PBEsol gives Ti$_3$Se$_4$ in C2/m (remark: doubtful) a largest on-site spin moment of 0.139 Bohr magnetons.
mTASK gives Mn$_3$Co$_5$Pd$_2$ in P3m1 a magnetization M of 2.22 μB/atom.
PBEsol predicts that Ir$_3$Ni in R-3m has a calculated density of 19.83 g/cc, an average nearest-neighbor distance of 2.596 Å, a unit-cell parameter a of 2.683 Å, a unit-cell edge length c of 25.60 Å and a ⟨d$_{NN}$⟩ (Ir site, 12-fold coordination) of 2.672 Å.
In the lab, FePd3 (Cu3Au type, Pm-3m) shows a saturation moment per atom of 1.1 μB (polycrystal, atomically ordered, extrapolated to 0 K, magnetisation). WC predicts that FePd$_3$ in Pmmn (udud magnetic order) has a magnetization M of 0.00 μB/atom.
HSE06 predicts that ordered AgIn$_{0.5}$Ga$_{0.5}$Se$_{0.5}$Te$_{1.5}$ in Cm (Cm ordering, 50% unlike pairs) (remark: doubtful: it includes the strain energy of another functional's geometry) has an energy relative to the P1 ordering with 67% unlike pairs of 32.55 meV per atom.
HSE06 gives Ba$_3$As$_2$S$_8$ in P-3m1 a theoretical electronic band gap of 2.31 eV.
GLLB-SC predicts that Nb$_2$O$_5$ in Pbam (remark: doubtful) has a m$_h$* (harmonic average over directions) of 4.947 mₑ.
r2SCAN+D3(BJ)-ATM predicts that CuBiS in P1 has an E$_f$ of -0.19 eV/atom.
LDA predicts that YHfZr6Cu4 in I4mm has a theoretical electronic band gap of 0.00 eV.
Experimentally, unstrained GaN (hexagonal, P63mc) has a hole mass of 0.8 m_e (300 K). PBEsol gives cubic GaN (uniaxial strain ∥ [110]: +0.8%) a m$_h$* (harmonic average over directions) of 0.367 mₑ, an E$_{strained}$ − E$_{unstrained}$ of 0.621 meV per atom and a uniaxial stress (tension positive) of 2.178 GPa.
HSE06 gives Pb3HgS4 in P4/mmm a theoretical electronic band gap of 0.00 eV.
SevenNet-l3i5 (machine-learned potential) gives Hf$_2$VSn in P4/mmm (remark: doubtful: it relaxed to a cell whose proportions differ from the given one's by over 8%) an isotropic shear modulus μ (Hill approximation) of 17.37 GPa, a polycrystalline Young's modulus (Hill) of 49.33 GPa, a c$_{11}$ of 152.5 GPa, a c$_{12}$ of 106.4 GPa, a c$_{13}$ of 96.35 GPa and a c$_{33}$ of 93.94 GPa.
PBEsol gives Os$_2$PO$_5$ in I4$_1$/amd (uniaxial strain ∥ [001]: -1%) a V/N of 11.5 Å³/atom.
r2SCAN+rVV10 gives Sn$_2$Te$_3$ in R-3m ((0001) biaxial strain, ε = +1.2%) (remark: doubtful) an E$_{strained}$ − E$_{unstrained}$ of 1.842 meV per atom.
r2SCAN predicts that CdGa$_4$Sb$_4$S in R3m (uniaxial strain ∥ [11-20]: +1.6%) has a theoretical electronic band gap of 0.28 eV.
HSE06+D3(BJ) gives C$_3$H$_5$N$_3$O$_4$ in Cc (external pressure of 3 GPa) a theoretical electronic band gap of 4.89 eV.
MACE-MPA-0 (machine-learned potential) predicts that FePt$_6$Au in P4/mmm has a lowest zone-center optical phonon frequency (negative if imaginary) of 72.69 1/cm.
r2SCAN predicts that ordered ZnSe$_{0.2}$Te$_{0.8}$ in Cm (uniaxial strain ∥ [001]: +2%) has a m$_h$* (harmonic average over directions) of 0.244 mₑ, an E$_{strained}$ − E$_{unstrained}$ of 2.794 meV per atom and a uniaxial stress (tension positive) of 1.709 GPa.
PET-MAD-S 1.6 (machine-learned potential) predicts that ZrAgZn in P-62m has a V/N of 18.2 Å³/atom.
Measurements on Ca2Sn (Pnma) find a band gap of 0.9 eV (298 K, from conductivity slope or optical absorption edge, not stated which). HSE06 gives Ca2Sn in Pnma a theoretical smallest direct gap of 0.400 eV.
PBEsol predicts that FrKNaSb in P-3m1 has a V/N of 41.7 Å³/atom.
HSEsol predicts that δ-AuSn in P6$_3$/mmc ((0001) biaxial strain, ε = +1%) has a mean density of states in a window of roughly ±0.2 eV centred on E$_F$ of 0.294 states/eV per atom and an average v$_F$ of 13.07 10⁵ m/s.
mBEEF predicts that C$_{12}$H$_8$N$_2$O$_4$ in P-1 (remark: doubtful: it includes the strain energy of another functional's geometry) has an E$_f$ of -0.37 eV/atom.
HSE06 predicts that KCoO$_2$ in P6$_3$/mmc has a conduction-band effective mass of 1.24 mₑ.
r2SCAN gives LaY$_3$Co$_2$In$_2$ in Cm ((001) biaxial strain, ε = -1%) a mean density of states in a window of roughly ±0.2 eV centred on E$_F$ of 0.651 states/eV per atom, an E$_{strained}$ − E$_{unstrained}$ of 2.016 meV per atom and a mean in-plane stress σ$_∥$ (positive = tensile) of -1.201 GPa.
Measurements on As2S3 (P-1) at ambient pressure find a volume of 24.42 Å³/atom (diffraction). rev-vdW-DF2 predicts that anorpiment (As$_2$S$_3$) (external pressure of 2 GPa) has a V/N of 22.1 Å³/atom.
M06-SX predicts that C$_5$FeO$_5$ in C2/c (external pressure of 6 GPa) has a theoretical smallest direct gap of 5.089 eV.
PBEsol+DMFT predicts that Mn$_3$Ga in Pmm2 has a maximum long-time d-shell magnetic moment in the paramagnetic phase of 3.466 Bohr magnetons and an instantaneous d-shell moment (maximum over sites) of 3.641 Bohr magnetons.
PBEsol gives BaYCu$_2$Pb$_2$ in P-3m1 a V/N of 25.5 Å³/atom.
HSE06 predicts that ScPd$_6$Bi in P4/mmm has a mean density of states in a window of roughly ±0.2 eV centred on E$_F$ of 0.257 states/eV per atom.
PBEsol predicts that Mg3BeN2O in P4/mmm has an E$_f$ of -1.36 eV/atom.
MS-B86bl predicts that CrMn$_2$Cu in Fm-3m (remark: doubtful) has a V/N of 13.4 Å³/atom.